Calculations on AgCd2GaO4 (I-42m) with HSE06 yield a computed Eg of 1.09 eV.
With r2SCAN+rVV10, we obtain for Nd3AlSe6 (Cmc21) (remark: 4f moments left out) a magnetic moment per atom of 0.00 μ_B/atom.
With r2SCAN+rVV10, we obtain for tetragonal Bi8Pd3La4 (P-4m2) a magnetic moment per atom of 0.00 μ_B/atom.
With a fit to the RPA's screening (on r2SCAN's bands), we obtain for double perovskite MgPb2TeO6 (Fm-3m) a screening parameter μ of 1.39 Å⁻¹.
Calculations on the (101) surface of CaNb2O6 (Pmma) with HSE06, as a correction to r2SCAN (remark: about 0.9 eV less on a face of like energy) yield an E_vac − EC (HSE06) of 3.69 eV and an ionisation energy (IE) of the most stable crystal face calculated with HSE06 of 7.39 eV.
Calculations on RbLuZnS3 (Cmcm) with r2SCAN+rVV10 yield an average volume per atom of 24.4 Å3/atom.
Calculations on tetragonal Pb2Pt (I4/mcm) with r²SCAN yield a formation enthalpy of -0.17 eV/atom.
Calculations on β-RhLiO2 with r2SCAN+rVV10 yield a compression modulus of 137 GPa.
With r2SCAN+U, we obtain for rhombohedral Mo7Cr8FeF48 (R-3) an average volume per atom of 12.8 Å3/atom.
With r²SCAN, we obtain for orthorhombic Bi3Ba2 (Immm) an average volume per atom of 39.4 Å3/atom. Measurements on Bi3Ba2 (Immm) find a volume of 38.43 Å³/atom (293 K, diffraction).
Calculations on hexagonal Zr5Sb3S (P63/mcm) with GGA-PBEsol yield a ρ of 7.75 g/cm^3, an energy relative to the most stable decomposition products of -24 meV atom⁻¹ and a DOS at the Fermi level of 0.51 per eV per atom.
Calculations on the (10-1) surface of Y5HfN6 (C2/m) with r2SCAN+rVV10 yield a γ_surf of 1.44 J/m².